Computed values

* Sb4O4TeS in #65: DFT-LDA volume 16.7 Å³ per atom
* ordered RhZn0.5Mg0.5 in #123: MACE-MPA-0 (machine-learned potential) volume 14.6 Å³ per atom
* NaK2H2F in #8, +1.2% biaxial strain in the (001) plane: PET-MAD-S 1.6 (machine-learned potential) volume 18.7 Å³ per atom
* intermetallic PdNiGaAl in #99: SCAN volume 12.9 Å³ per atom
* intermetallic GdCo2IrPt2 in #74: HISS (remark: doubtful) volume 17.2 Å³ per atom
* L12 SnPd3 in #221, +1% biaxial strain in the (110) plane: vdW-DF3-opt1 volume 16.0 Å³ per atom [measured: unstrained SnPd3 (Pm-3m): volume 15.71 Å³/atom (diffraction)]
* NiAs-type TiSe in #194, +1% biaxial strain in the (11-20) plane: r2SCAN+rVV10 volume 17.2 Å³ per atom [measured: unstrained TiSe (P63/mmc): volume 17.06 Å³/atom (diffraction)]
* Si3GeSn2 in #119, +3% biaxial strain in the (001) plane: PET-OMat-S (machine-learned potential) volume 26.8 Å³ per atom
* cobalt nickel boride (CoNiB) in #69: DFT (PBEsol) volume 8.4 Å³ per atom
* intermetallic TiPdAu in #107: MS0 volume 15.7 Å³ per atom
* B8 AlAs: PBEsol+D3(BJ) volume 17.4 Å³ per atom [measured: AlAs (F-43m): volume 22.67 Å³/atom (diffraction)]
* NbTaAs2P2 in #2: HSE06 hybrid DFT volume 16.9 Å³ per atom